Simulation summary

## BaSi6N8 (Imm2)
r2SCAN meta-GGA results
elastic constant (C44): 84.1 GPa
elastic constant (C55): 145 GPa
elastic constant (C66): 97.9 GPa

## Bi4(P2Se6)3 (P-1)
r2SCAN+rVV10 results
volume: 26.6 Å³ per atom
observed: volume = 26.32 Å³/atom (293 K, diffraction)

## NiSnF6 (C2/m), 119Sn Mössbauer spectrum
r2SCAN meta-GGA results
isomer shift against CaSnO3 or SnO2 (Sn): -0.35 mm/s
quadrupole splitting (Sn): 0.04 mm/s
field gradient Vzz (Sn): -0.42 ×10²¹ V/m²
field gradient's asymmetry (Sn): 0.90

## RbO3 (P21)
HSE06 hybrid DFT results
sizes of the largest moments within atomic spheres (O): 0.30 μB

## Mg3AuIn (Pm-3m)
r2SCAN meta-GGA results
remark: metallic, and in good metals electrons carry most of the heat
bulk over shear modulus: 2.74
longitudinal sound speed: 3.83 km/s
transverse sound speed: 1.90 km/s
mean sound speed: 2.13 km/s
Debye temperature: 231 K
minimum lattice thermal conductivity: 0.57 W/(m K)

## RaGdMn2O5 (P4/mmm)
r2SCAN+U results
volume: 13.5 Å³ per atom

## Cs5Au4At (I4/m)
r2SCAN meta-GGA results
mean Bader charge (Cs): 0.79 e
mean Bader charge (Au): -0.80 e
mean Bader charge (At): -0.78 e

## NiPt (P2/m)
r2SCAN meta-GGA results
elastic constant (C44): 106 GPa
elastic constant (C55): 62.9 GPa
elastic constant (C66): 86.4 GPa
elastic constant (C15): -6.2 GPa
elastic constant (C25): 15.6 GPa
elastic constant (C35): -37.3 GPa

## V3B3C (Cmcm)
r2SCAN meta-GGA results
states at the Fermi level: 0.37 per eV per atom

## Y3Ag4Ga4 (Immm)
r2SCAN meta-GGA results
resistivity times mean free path along worst axis: 43.7 ×10⁻¹⁶ Ω m²

## PtAl3 (Cmcm)
r2SCAN meta-GGA results
absorption of a small sphere in water (400 to 700 nm): 12 μm²/μm³
absorption of a small sphere in water (700 to 1350 nm): 4.1 μm²/μm³

## CaNiGa (Pnma)
r2SCAN meta-GGA results
width of hyperbolic range: 0.00 eV
mean interband ε2 from 800 to 2500 nm: 36